compound & symmetry & case & functional & volume [A^3/atom] & expt. \\
\hline
Ba2O6TiZr & P4/mmm & - & DFT-PBEsol & 14 & - \\
Bi3In5 & I4/mcm & at 4 gigapascals & DFT-PBE & 27 & - \\
B1 SbY & - & at 4.5 gigapascals & DFT (r2SCAN) & 28 & SbY (Fm-3m) at ambient pressure: volume 29.28 Å³/atom (diffraction) \\
MgPb2Se2Te & Imm2 & - & PW91 & 29 & - \\
Ti7IrSi8 & Pm & -1% biaxial strain in the (001) plane & DFT-PBEsol & 14 & - \\
moissanite-6H (CSi) & - & P63mc configuration 2 prior to optimization & DFT-PBEsol & 10 & volume 10.36 Å³/atom (6-layer polytype, diffraction) \\
KCdI3 & Pm-3m & at 4 GPa & DFT-PBEsol & 36 & - \\
Ba3SrTe4 & Pm-3m & under uniaxial strain of +2% in the [110] direction & DFT (r2SCAN) & 43 & - \\
α-Sn & - & - & DFT-PBE & 37 & volume 34.19 Å³/atom (diffraction) \\
Co2Fe2NiPd3 & P2/m & - & PET-OMat-S (machine-learned potential) & 13 & - \\
ZrV4N5 & Immm & - & DFT-PBEsol & 9 & - \\
rhombohedral KNbO3 & - & at 6 gigapascals & DFT (LDA) & 12 & KNbO3 (P4mm) at ambient pressure: volume 12.98 Å³/atom (diffraction) \\
Ag3Al5 & P4/mmm & - & EAM (force field) & 17 & - \\
Al4GaSb5 & R3m & - & DFT-PBEsol & 29 & - \\
Co8SiGe3 & Imm2 & at 8 GPa & MACE-MPA-0 (machine-learned potential) & 11 & - \\
WN & P63/mmc & - & DFT-PBE & 10 & WN (P-6m2): volume 10.23 Å³/atom (diffraction) \\